Simulation summary

At the LDA level, PtLi2In (P4/mmm) shows a mean atomic volume of 14.9 Å³ per atom.
At the BEEF-vdW level, orthorhombic Au1 Pt1 Ru1 Ti1 (Pmmm) shows a mean atomic volume of 15.6 Å³ per atom.
According to PET-OMat-S (machine-learned potential), trigonal Mg6 S5 Te1 (P31m) has a mean atomic volume of 24.7 Å³ per atom.
At the PBEsol+D3 level, chalcopyrite cadmium silicon arsenide shows a mean atomic volume of 23.1 Å³ per atom.
At the r²SCAN level, monoclinic In1 Sc1 Te3 (P21/m) shows a mean atomic volume of 34.7 Å³ per atom.
According to HSE06, orthorhombic Ag1 Ti1 (Pmma) has a mean atomic volume of 17.4 Å³ per atom. When Ag1 Ti1 (P4/mmm) is measured, the volume is 17.17 Å³/atom (diffraction).
At the HSE06 level, tetragonal Ru2 V1 Zn1 (P4/mmm) (at 8 GPa) shows a mean atomic volume of 12.8 Å³ per atom.
At the r²SCAN+rVV10 level, MnCo2Ga3 (P4/mmm) (-3.6% biaxial strain in the (110) plane) shows a mean atomic volume of 11.6 Å³ per atom.
According to HSE06, tetragonal Co4 Rh1 (I4/m) (-1% biaxial strain in the (001) plane) has a mean atomic volume of 12.1 Å³ per atom.
At the vdW-DF-cx level, cubic P1 Pd1 Sc1 (F-43m) shows a mean atomic volume of 17.6 Å³ per atom.
According to r²SCAN, rhombohedral F6 Li2 Mo1 Na1 (R-3) has a mean atomic volume of 11.9 Å³ per atom.
According to GGA-PBEsol, TiGe3O8 (C222) has a mean atomic volume of 10.8 Å³ per atom.